Computed values

- Heusler FeCo2In: HSE06 hybrid DFT calculated band gap 0.00 eV
- rock-salt zirconium nitride: rev-vdW-DF2 cell volume per atom 12.0 Å^3/atom; vs experimental value: volume = 11.99 Å³/atom (diffraction)
- Sc3Ir2In (P4/mmm): PET-OMAD-S (machine-learned potential) lowest q = 0 optical phonon frequency ν_opt (minus sign if imaginary) 70.63 cm⁻¹
- monoclinic Po3 Se8 Te1 (P2/m, monoclinic): r²SCAN+D3(BJ) cell volume per atom 29.0 Å^3/atom
- CsNa2LaBr6 (R3): PET-OMat-S (machine-learned potential) cell volume per atom 38.1 Å^3/atom
- tetragonal ordered Sc0.5In0.5N (P4/nmm, tetragonal), biaxial ε∥ = -1.5%, (001) plane: PBEsol on HSE06 bands + SOC (remark: doubtful) 300 K electron mobility averaged over x, y and z 262.0 cm²/Vs, directionally averaged electron mobility in the plane of the applied strain at T = 300 K 393.0 cm²/Vs, directionally averaged hole mobility at 300 K 113.4 cm²/Vs, mean in-plane hole mobility at 300 K (plane of strain) 170.0 cm²/Vs
- Pt4Cu (I4/m): r²SCAN+D3(BJ) formation energy per atom -0.08 eV per atom
- monoclinic ordered Al0.25Ga0.75Sb0.75As0.25 (Pm, monoclinic): GGA-PBEsol formation energy per atom -0.15 eV per atom
- rhombohedral aluminum monotelluride (AlTe) (R-3m, rhombohedral), biaxial ε∥ = +1.5%, (0001) plane: r²SCANh calculated minimum vertical band gap 2.072 eV
- tetragonal ordered Cs0.5Na0.5Cl (P4/nmm, tetragonal): HSE06 hybrid DFT theoretical density 2.775 g cm⁻³, average nearest-neighbor distance ⟨dNN⟩ 2.868 Å, cell parameter a 5.176 Å, length of lattice vector c 10.13 Å, Na-site bond length averaged over the 5 nearest neighbours 2.714 Å
- trigonal Cu2 Hf1 P2 (P-3m1, trigonal), at p = 4 GPa: r2SCAN meta-GGA cell parameter a 3.749 Å, length of lattice vector c 6.077 Å, theoretical density 8.251 g cm⁻³, average nearest-neighbor distance ⟨dNN⟩ 2.350 Å, minimum first-shell distance around Cu 2.278 Å, first-shell Cu bond distance (max.) 2.357 Å; vs experimental value: Cu2 Hf1 P2 (P-3m1) at ambient pressure: a = 3.799, c = 6.16 Å (powder)
- monoclinic ordered ScInSe2.5S0.5 (Cm, monoclinic): HSE06+D3(BJ) formation energy per atom -1.31 eV per atom
- MgYAlPb2 (P3m1): HSE06 hybrid DFT electronic DOS in a window of about ±0.2 eV centered on the Fermi energy 0.139 states/eV per atom
- Al2B2AsBi3 (C2), on the lattice of Ga2B2AsBi3: SevenNet-0 (machine-learned potential) (remark: doubtful: it relaxed to a cell whose proportions differ from the given one's by over 8%) lowest q = 0 optical phonon frequency ν_opt (minus sign if imaginary) 38.39 cm⁻¹
- Mo2Sn3Sb (Fmm2): r2SCAN meta-GGA cell volume per atom 20.7 Å^3/atom
- tetragonal Be1 Mg1 Se2 (P-4m2, tetragonal): r2SCAN meta-GGA frequency of the highest optical mode at Γ in the computed cell 507.5 cm⁻¹
- tetragonal As3 Mg4 Rb1 (P4/mmm, tetragonal): GGA-PBEsol (remark: doubtful) average high-frequency dielectric constant 7.830, mean phonon thermal conductivity κph at a temperature of 300 K 1.853 W/m-K, phonon thermal conductivity κph in the plane normal to c at 300 K 2.555 W/m-K, lattice thermal conductivity κL along c at 300 K 0.448 W/m-K, average lattice thermal conductivity of the isotopically pure crystal at 300 K 1.908 W/m-K, long-wavelength refractive index n∞ averaged over polarisation directions 2.798
- orthorhombic As1 Ga3 P2 (Pmm2, orthorhombic): HLE17 calculated band gap 1.52 eV
- orthorhombic magnesium ditelluride (MgTe2) (Pnnm, orthorhombic): GGA-PBEsol cell volume per atom 29.6 Å^3/atom; vs experimental value: MgTe2 (Pa-3): volume = 28.89 Å³/atom (diffraction)
- rhombohedral ordered In0.75Al0.25As (R3m, rhombohedral), fixed In3AlP4 cell: HISS calculated minimum vertical band gap 1.900 eV
- orthorhombic Al2 Ir1 Pt1 (Cmme, orthorhombic): HSE06 hybrid DFT electronic DOS in a window of about ±0.4 eV centered on the Fermi energy 0.340 states/eV per atom, G_VRH 89.69 GPa, Hill-averaged Young's modulus 236.4 GPa, frequency of the highest optical mode at Γ in the computed cell 422.5 cm⁻¹, Poisson's ratio (Hill) 0.318, polycrystalline longitudinal sound velocity 5.091 km s⁻¹
- Ti4Cd (Fmmm): r2SCAN meta-GGA calculated band gap 0.00 eV
- orthorhombic Ag4 Au1 Rh1 (Pmmm, orthorhombic): HSE06 hybrid DFT (remark: without LO-TO splitting) highest Γ-point phonon frequency 171 cm⁻¹
- orthorhombic C1 Ge2 Si1 Sn4 (Amm2, orthorhombic), under uniaxial strain of -0.8% in the [100] direction: GGA-PBEsol cell volume per atom 24.7 Å^3/atom